First-principles data

Calculations on NdScSi (I4/mmm, #139) with GGA-PBEsol (remark: doubtful) yield a unit cell dimension c of 15.73 Å. Experiment gives NdScSi (I4/mmm) a = 4.289, c = 15.705 Å (single crystal, single-crystal X-ray diffraction).
Calculations on F5V (Cc, #9) (pressurized to 2 GPa) with r2SCAN+D3(BJ) yield a unit cell dimension c of 7.452 Å, a density ρ of 3.244 g cm⁻³, an average nearest-neighbour interatomic distance of 1.719 Å and a d_max from F to its first coordination shell of 1.732 Å.
With r2SCAN meta-GGA, we obtain for ordered ScTe0.5S0.5 (R3m, #160) (under biaxial strain of -2% in the (11-20) plane) a unit cell dimension c of 19.76 Å, a density ρ of 5.036 g cm⁻³, an average nearest-neighbour interatomic distance of 2.631 Å, a minimum distance from S to its nearest neighbors of 2.523 Å, a d_max from S to its first coordination shell of 2.619 Å and an ε⊥ (normal to the (11-20) plane) of 1.466 %.
Calculations on trigonal Se (under biaxial strain of -2% in the (10-10) plane) with r2SCAN+D3(BJ) yield a unit cell dimension c of 4.921 Å, a density ρ of 4.879 g cm⁻³, an average nearest-neighbour interatomic distance of 2.375 Å, a minimum distance from Se to its nearest neighbors of 2.374 Å, a d_max from Se to its first coordination shell of 2.377 Å and an ε⊥ (normal to the (10-10) plane) of 3.609 %. Experimentally, unstrained Se (P3121) has a = 4.366, c = 4.954 Å (powder, X-ray diffraction reference card). Experimentally, unstrained Se (grey, P3121) has a density of 4.82 g/cm³ (293 K).
With r2SCAN meta-GGA, we obtain for Pd2Ti (I4/mmm, #139) (+2% uniaxial deformation along [100]) a unit cell dimension c of 8.722 Å, a density ρ of 9.521 g cm⁻³, an average nearest-neighbour interatomic distance of 2.663 Å, a minimum distance from Pd to its nearest neighbors of 2.663 Å, a d_max from Pd to its first coordination shell of 3.312 Å and a mean transverse strain ε_trans of -1.198 %. As measured, unstrained Pd2Ti (MoSi2 type, I4/mmm) has a = 3.24, c = 8.48 Å.
Calculations on Cd3Hg2Se5 (R3m) (+0.5% biaxial strain in the (10-10) plane) with r2SCAN meta-GGA yield a unit cell dimension c of 53.46 Å, a density ρ of 6.432 g cm⁻³, an average nearest-neighbour interatomic distance of 2.664 Å, a minimum distance from Hg to its nearest neighbors of 2.677 Å, a d_max from Hg to its first coordination shell of 2.681 Å and an ε⊥ (normal to the (10-10) plane) of -0.562 %.
Calculations on ordered Ta0.5Nb0.5SiC2 (P3m1, #156) (under biaxial strain of -1.5% in the (10-10) plane) with r2SCAN meta-GGA yield a unit cell dimension c of 10.90 Å, a density ρ of 6.523 g cm⁻³, an average nearest-neighbour interatomic distance of 1.939 Å, a minimum distance from Si to its nearest neighbors of 1.897 Å, a d_max from Si to its first coordination shell of 1.939 Å and an ε⊥ (normal to the (10-10) plane) of 0.866 %.
With HSE06+D3, we obtain for S2Te (R-3m, #166) (+2.4% uniaxial deformation along [11-20]) a unit cell dimension c of 18.34 Å, a density ρ of 4.156 g cm⁻³, an average nearest-neighbour interatomic distance of 2.652 Å, a minimum distance from S to its nearest neighbors of 2.652 Å, a d_max from S to its first coordination shell of 2.665 Å and a mean transverse strain ε_trans of -0.631 %.
Calculations on AuCsF6 (R-3, #148) (under biaxial strain of -2% in the (10-10) plane) with r2SCAN meta-GGA yield a unit cell dimension c of 7.812 Å, a density ρ of 5.326 g cm⁻³, an average nearest-neighbour interatomic distance of 2.054 Å, a minimum distance from F to its nearest neighbors of 1.910 Å, a d_max from F to its first coordination shell of 1.911 Å and an ε⊥ (normal to the (10-10) plane) of 1.180 %. Measurements on unstrained AuCsF6 (R-3) find c = 8 Å (powder XRD).
With r2SCAN meta-GGA, we obtain for Nb2O5 (C2/m, #12) (+3% uniaxial deformation along [001]) (remark: doubtful: two programs disagree under PBEsol) a unit cell dimension c of 5.650 Å.
Calculations on Cs2H4Mg (I4/mmm, #139) (under biaxial strain of +2.4% in the (100) plane) with r2SCAN meta-GGA yield a unit cell dimension c of 15.20 Å, a density ρ of 3.446 g cm⁻³, an average nearest-neighbour interatomic distance of 2.322 Å, a minimum distance from Mg to its nearest neighbors of 1.948 Å, a d_max from Mg to its first coordination shell of 2.198 Å and an ε⊥ (normal to the (100) plane) of -1.180 %. As measured, unstrained Cs2H4Mg (I4/mmm) has a = 4.326, c = 14.76 Å (X-ray and neutron powder diffraction at ambient conditions).
Calculations on GaHgSe2 (R-3m, #166) with r2SCAN meta-GGA (remark: doubtful) yield a unit cell dimension c of 20.28 Å.